When Ta [Im-3m] is calculated with PBE+D3(BJ)-ATM+SOC, the atomic volume is 17.9 A^3/atom. In experiments on Ta (Im-3m), the volume is 18.01 Å³/atom (diffraction).

When BiAsO4 [Cmmm] is calculated with DFT-PBEsol, the atomic volume is 12.8 A^3/atom. When BiAsO4 (P21/c) is measured, the volume is 13.35 Å³/atom (diffraction).

We ran DFT-PBEsol on ordered MoSi1.5Ge0.5 [Amm2] and found that its atomic volume is 13.7 A^3/atom.

We ran AM05 on rock-salt MgO and found that its atomic volume is 9.4 A^3/atom. In the lab, MgO (Fm-3m) shows a volume of 9.34 Å³/atom (300 K, diffraction).

When Al5Ta [R-3c] (+1.5% uniaxial strain along [0001]) is calculated with PET-OMat-S (machine-learned potential), the atomic volume is 16.5 A^3/atom.

We ran DFT-r2SCAN on vacancy-ordered double perovskite TiRb2Cl6 and found that its atomic volume is 27.6 A^3/atom. When it is measured, the volume is 27.13 Å³/atom (diffraction).

We ran DFT-PBEsol on TiSi5C5Sn [Pm] and found that its atomic volume is 13.5 A^3/atom.

When VZrN2 [P4/mmm] is calculated with MACE-MPA-0 (machine-learned potential) (remark: not the ground state), the atomic volume is 10.8 A^3/atom.

When Ni3PtFe8 [P-3m1] is calculated with DFT-r2SCAN, the atomic volume is 12.3 A^3/atom.

We ran PET-MAD-S 1.6 (machine-learned potential) on matlockite-type SrFCl [P4/nmm] (+2.4% biaxial strain in the (001) plane) and found that its atomic volume is 20.3 A^3/atom. When unstrained SrFCl (P4/nmm) is measured, the volume is 19.74 Å³/atom (diffraction).

When ordered Si0.5Sn0.5 [Pmma] is calculated with PET-MAD-S 1.6 (machine-learned potential), the atomic volume is 27.0 A^3/atom.

We ran DFT-PBE on InPd2Sb [Pmma] and found that its atomic volume is 20.8 A^3/atom.

We ran DFT-PBE on Sc2RbCsSe4 [C2/m] (-1.5% uniaxial strain along [001]) and found that its atomic volume is 28.8 A^3/atom.

We ran PET-OMAD-S+D3(BJ) (machine-learned potential) on rhombohedral GaLaO3 [R-3c] (+2.4% biaxial strain in the (0001) plane) and found that its atomic volume is 12.0 A^3/atom. Measurements on unstrained GaLaO3 (R-3c) find a volume of 11.91 Å³/atom (diffraction).

When Sn2MoS6 [C2/m] (-3.6% biaxial strain in the (001) plane) is calculated with rev-vdW-DF2, the atomic volume is 20.4 A^3/atom.

We ran PET-MAD-S 1.6+D3(BJ) (machine-learned potential) on ordered AgCl0.25I0.75 [P3m1] and found that its atomic volume is 30.1 A^3/atom.

When HfGeSiN4 [Cm] (-2.4% biaxial strain in the (001) plane) is calculated with PET-OMAD-S+D3(BJ) (machine-learned potential), the atomic volume is 10.2 A^3/atom.

When NiMo5 [Cmmm] (at 7.5 GPa) is calculated with SevenNet-l3i5 (machine-learned potential), the atomic volume is 14.8 A^3/atom.

We ran DFT-r2SCAN on Ga5BN4Sb2 [P3m1] and found that its atomic volume is 15.4 A^3/atom.

When ordered Hf0.5Zr0.5N [Pmmn] is calculated with DFT-PBEsol, the atomic volume is 11.6 A^3/atom.

We ran DFT-PBE on WGeO4 [Pmn21] and found that its atomic volume is 10.6 A^3/atom.

We ran DFT (LDA) on Sn4Pt3PdTi4 [P-43m] and found that its atomic volume is 19.0 A^3/atom.

When BiCuSeO [P4/nmm] is calculated with DFT-PBEsol, the atomic volume is 16.9 A^3/atom.

When ReMoS2Te2 [P3m1] (-1.5% biaxial strain in the (0001) plane) is calculated with PBE+D3(BJ), the atomic volume is 19.6 A^3/atom.

We ran DFT-PBE on TaPV2O10 [Pm] and found that its atomic volume is 13.5 A^3/atom.

When Pd3P [Pnma] (-0.8% uniaxial strain along [010]) is calculated with DFT-r2SCAN, the atomic volume is 14.7 A^3/atom. In the lab, unstrained Pd3P (Pnma) shows a volume of 14.35 Å³/atom (diffraction).

We ran DFT-r2SCAN on BeO [F-43m] (-1.6% biaxial strain in the (111) plane) and found that its atomic volume is 6.7 A^3/atom. In the lab, unstrained BeO (P63mc) shows a volume of 6.90 Å³/atom (diffraction).

When V2InLaO8 [I-4m2] is calculated with DFT-PBE, the atomic volume is 14.2 A^3/atom.

When NiPtCo2Ge8 [C2/m] (+0.8% biaxial strain in the (001) plane) is calculated with DFT-PBEsol, the atomic volume is 15.6 A^3/atom.

When Hf2LaKO6 [Amm2] (at 8 GPa, started as Cm) is calculated with DFT-PBEsol, the atomic volume is 13.0 A^3/atom.

When Al2TiHf3C2 [P-3m1] (+1.5% biaxial strain in the (0001) plane) is calculated with DFT-r2SCAN, the atomic volume is 16.2 A^3/atom.

We ran SevenNet-l3i5+D3(BJ) (machine-learned potential) on ferroelectric TaLiO3 [R3c] (+2.4% biaxial strain in the (0001) plane) and found that its atomic volume is 11.0 A^3/atom. Experiment gives unstrained TaLiO3 (R3c) a volume of 10.57 Å³/atom (293 K, diffraction).